DFT results

CsCNS (Pnma), B-on-C substitution, 1 in every 8 substituted / r2SCAN / net spin magnetisation per cell: 1 μB / largest local magnetic moment (spin contribution): 0.301 μB
CuO (P42/mmc) / PBEsol / formation enthalpy: -0.62 eV/atom [experiment: CuO (tenorite, C2/c): formation enthalpy = -157.3 kJ/mol (298 K)]
Mg3Cd, (0001) film, about 10 Å thick, with Pb for the outermost Cd / PBE / mean nearest-neighbour distance: 3.117 Å / geometric thickness (center to center of the outermost atoms): 7.823 Å / first-neighbor distance from a substitutional site to the film's host atoms: 3.150 Å
HfSi3O8 (C2/m), neutral vacant Si site (site 2 of 2), 24-atom supercell, referenced to the pure elements / MACE-MPA-0 (machine-learned potential) / E_form: 12.63 eV
Mn6TeSe5 (R32) / r2SCAN / calculated largest E_g near the Fermi energy: 0.923 eV / calculated energy of the lowest unoccupied state relative to the highest occupied state: 0.923 eV
In5Al2P7 (R3m), neutral Cu interstitial, 42-atom cell, from the pure elements / PBE (remark: doubtful: it includes the strain energy of another functional's geometry) / E_form: 1.88 eV
3R-WS2 (R3m), sheet, 4 layers / PBE+D3(BJ) (remark: doubtful) / VBM depth below vacuum: 4.91 eV [experiment: WS2 (R3m): ionisation energy = 5.74 eV (film, 1 layer)]
Pt3HfS3Se5 (Pm) / PBE+D3(BJ) / volume per atom: 20.5 Å³/atom
Co2Cu (P2/m), (001) surface, 12.3 Å film / EAM (force field) / surface energy σ: 1.69 J/m^2
Ag, (0001)-oriented film, thickness ≈ 7 Å, Au substituted for the outermost Ag / r2SCAN / density of states within about 0.2 eV of the Fermi energy: 0.285 states/eV per atom
D023 ZrAl3 (I4/mmm), (100) surface, 10.0 Å film / PBE / surface energy σ: 1.68 J/m^2
Hf2Zr2CN3 (P-3m1), (11-20) surface, 6.3 Å film / LDA (remark: doubtful: it includes the strain energy of another functional's geometry) / surface energy σ: 3.32 J/m^2
PtTaSe4 (P-3m1) / LDA / density of states within about 0.4 eV of the Fermi energy: 0.349 states/eV per atom
diamond-cubic Ge, (110)-oriented surface, H-terminated 10.2 Å slab / r2SCAN / VBM depth below vacuum: 4.45 eV
ZnBeCaGe2 (P4/nmm) / PET-MAD-S 1.6 (machine-learned potential) / frequency of the lowest Γ-point optical mode (negative values denote imaginary frequencies): 57.78 1/cm
Sb2Se3 (Pnma) / PBE+D3(BJ) / cell parameter a: 11.68 Å / b-axis lattice constant: 3.990 Å / unit-cell edge length c: 11.34 Å / density: 6.039 g/cm^3 / mean nearest-neighbour distance: 2.690 Å / mean spacing of neighbouring layers: 5.841 Å [experiment: a = 11.781, b = 3.977, c = 11.631 Å (powder X-ray diffraction, on the paper's own axes), density = 5.81 g/cm³ (orthorhombic)]
PbHg3Na4Li8 (Pm-3m) / RPBE (remark: doubtful: it includes the strain energy of another functional's geometry) / mixing energy relative to Li2NaPb and Li2NaHg in the Fm-3m structure: 10.99 meV atom⁻¹
NiFe4 (I4/m), (110)-oriented surface, film thickness 13.5 Å / r2SCAN+rVV10 / total magnetic moment per atom: 2.48 μB per atom
zinc-blende InSb (F-43m), Ga-on-In substitution, 1 in every 16 substituted / MACE-MPA-0 (machine-learned potential) / substitution energy E_sub: -0.07 eV
ScLuLa2O6 (R3) / r2SCAN / formation enthalpy: -3.72 eV/atom
Sn3ZnO4 (I4mm), 2D sheet, 3-layer slab / r2SCAN+D3(BJ)-ATM (remark: doubtful) / EA: 3.90 eV
InCu2La2 (P4/mbm), (101)-oriented surface, film thickness 5.3 Å / PBE / surface energy σ: 0.93 J/m^2
Pd, (10-10)-oriented film, thickness ≈ 9 Å, Rh substituted for the outermost Pd / WC (remark: doubtful) / density of states within about 0.2 eV of the Fermi energy: 2.021 states/eV per atom
shcherbinaite (V2O5), 2D sheet, 1L nanosheet / r2SCAN+rVV10 / energy of cleavage: 0.47 J/m^2